First-principles data

According to PBE, GaAlN2 (R3m) (+1.6% biaxial strain in the (0001) plane, other dimensions held) has a calculated minimum vertical band gap of 2.605 eV.

Experimentally, LaB6 (Pm-3m) has a volume of 10.26 Å³/atom (diffraction). At the PET-OMat-S (machine-learned potential) level, LaB6 (lanthanum boride) (Pm-3m) shows a volume per atom of 10.2 Å³/atom.